Computed values

Within DFT (PBE), tetragonal Ir₂ZnB₂ [I4/mmm, tetragonal] (-3.6% (001) biaxial strain) is found to have a lattice parameter a of 2.881 angstrom, a c lattice constant of 13.38 angstrom, a calculated density of 14.10 g/cm^3, an avg. NN distance rNN of 2.210 angstrom, a minimum distance from Ir to its nearest neighbors of 2.142 angstrom and a longest Ir–X distance (X = first-shell neighbor) of 2.142 angstrom. Experiment gives unstrained Ir2ZnB2 (I4/mmm) a = 2.963, c = 12.621 Å (diffraction).